{"formula": "Ca5P8", "sg": "C2/m", "xc": "r²SCAN", "bulk modulus [GPa]": 56}
{"formula": "RbCeSi2O6", "sg": "C2/c", "xc": "HSE", "computed band gap [eV]": 4.42}
{"formula": "NH4TlCl4", "sg": "I4_1/a", "xc": "r²SCAN+rVV10", "elastic constant (C11) [GPa]": 23.5, "elastic constant (C12) [GPa]": 14.3, "elastic constant (C13) [GPa]": 12.6, "elastic constant (C33) [GPa]": 26.1, "elastic constant (C44) [GPa]": 5.6, "elastic constant (C66) [GPa]": 8.2}
{"formula": "Ge3N4", "sg": "I-43d", "xc": "r²SCAN", "shear modulus [GPa]": 112, "Young's modulus [GPa]": 284, "Poisson ratio": 0.27, "density [g/cm³]": 5.77, "hydrostatic bulk modulus [GPa]": 206, "universal anisotropy index": 1.1, "expt.": "Ge3N4 (Fd-3m): shear modulus 188 GPa (laser ultrasonics), bulk modulus 254 GPa (room-temperature compression curve); Ge3N4 (phase not stated): density 5.25 g/cm³ (300 K)"}